Simulation summary

We ran G0W0 with the Bethe-Salpeter equation (from r2SCAN) on H$_2$SiCO (space group Pnma) and found that its calculated optical band gap (G0W0-BSE) is 6.84 eV, its lowest G₀W₀-BSE excitation energy at Q = 0 is 6.84 eV and its calculated binding energy of the exciton associated with the optical gap is 0.63 eV.
We ran G0W0 with the Bethe-Salpeter equation (from r2SCAN) on Ca$_2$Li$_2$IF$_5$ (space group P4/nmm) (remark: estimated for the indirect exciton, with the direct one at 6.39 eV) and found that its calculated optical band gap (G0W0-BSE) is 6.18 eV.
We ran G0W0 with the Bethe-Salpeter equation (from r2SCAN) on CrVO4-type indium(III) phosphate (remark: estimated for the indirect exciton, with the direct one at 5.53 eV) and found that its calculated optical band gap (G0W0-BSE) is 5.23 eV. Experimentally, it has a band gap of 4.5 eV (orthorhombic).
When Sn$_2$(AsO$_4$)(PO$_4$)(OH)$_2$·2H$_2$O (space group P-1) is calculated with G0W0 with the Bethe-Salpeter equation (from r2SCAN), the calculated optical band gap (G0W0-BSE) is 5.86 eV and the calculated binding energy of the exciton associated with the optical gap is 0.67 eV.
We ran G0W0 with the Bethe-Salpeter equation (from r2SCAN) on orthorhombic LaScO3 (space group Pnma) and found that its calculated optical band gap (G0W0-BSE) is 6.51 eV, its lowest G₀W₀-BSE excitation energy at Q = 0 is 6.51 eV and its calculated binding energy of the exciton associated with the optical gap is 0.48 eV. Experiment gives it a band gap of 6.0 eV (onset of optical conductivity).
When Ca$_5$TlGe$_9$O$_{24}$ (space group Cm) is calculated with G0W0 with the Bethe-Salpeter equation (from r2SCAN), the calculated optical band gap (G0W0-BSE) is 1.93 eV and the calculated binding energy of the exciton associated with the optical gap is 0.64 eV.
When H$_8$Si$_9$C$_4$O$_{15}$F$_6$ (space group P1) is calculated with G0W0 with the Bethe-Salpeter equation (from r2SCAN), the calculated optical band gap (G0W0-BSE) is 7.09 eV, the lowest G₀W₀-BSE excitation energy at Q = 0 is 7.10 eV and the calculated binding energy of the exciton associated with the optical gap is 0.73 eV.
We ran G0W0 with the Bethe-Salpeter equation (from r2SCAN) on lead selenate (space group C2/c) (remark: estimated for the indirect exciton, with the direct one at 5.01 eV) and found that its calculated optical band gap (G0W0-BSE) is 4.86 eV. As measured, PbSeO4 (P21/c) has a band gap of 4.3 eV (powder, diffuse reflectance).
We ran G0W0 with the Wannier-Mott model (from r2SCAN) on SiC (space group I4cm) (remark: estimated for the indirect exciton, with the direct one at 3.94 eV, and with the binding by the Wannier-Mott model) and found that its calculated optical band gap (G0W0-BSE) is 3.54 eV. In the lab, SiC (4H, P63mc) shows a band gap of 3.3 eV.
We ran G0W0 with the Bethe-Salpeter equation (from r2SCAN) on KW2O4F5 (space group P2/c) (remark: estimated for the indirect exciton, with the direct one at 4.20 eV) and found that its calculated optical band gap (G0W0-BSE) is 3.17 eV.
We ran G0W0 with the Bethe-Salpeter equation (from r2SCAN) on Se4O7 (space group P21) (remark: estimated for the indirect exciton, with the direct one at 3.01 eV) and found that its calculated optical band gap (G0W0-BSE) is 2.91 eV.
We ran G0W0 with the Wannier-Mott model (from r2SCAN) on Dy4O5S (space group P2/m) (remark: with the binding by the Wannier-Mott model; 4f levels left out) and found that its calculated optical band gap (G0W0-BSE) is 3.75 eV and its lowest G₀W₀-BSE excitation energy at Q = 0 is 3.75 eV.
When strontium orthoarsenate (space group R-3m) is calculated with G0W0 with the Bethe-Salpeter equation (from r2SCAN), the calculated optical band gap (G0W0-BSE) is 6.59 eV, the lowest G₀W₀-BSE excitation energy at Q = 0 is 6.64 eV and the calculated binding energy of the exciton associated with the optical gap is 0.73 eV.
We ran G0W0 with the Bethe-Salpeter equation (from r2SCAN) on Hf$_4$LaBa$_2$TlO$_{12}$ (space group Pm) (remark: estimated for the indirect exciton, with the direct one at 4.86 eV) and found that its calculated optical band gap (G0W0-BSE) is 4.68 eV.
When InMg$_2$LiO$_4$ (space group I4/mmm) is calculated with G0W0 with the Bethe-Salpeter equation (from r2SCAN) (remark: estimated for the indirect exciton, with the direct one at 5.59 eV), the calculated optical band gap (G0W0-BSE) is 4.81 eV.
We ran G0W0 with the Bethe-Salpeter equation (from r2SCAN) on ZrTmKSe$_4$ (space group P2/c) (remark: 4f levels left out) and found that its calculated optical band gap (G0W0-BSE) is 2.18 eV, its lowest G₀W₀-BSE excitation energy at Q = 0 is 2.18 eV and its calculated binding energy of the exciton associated with the optical gap is 0.29 eV.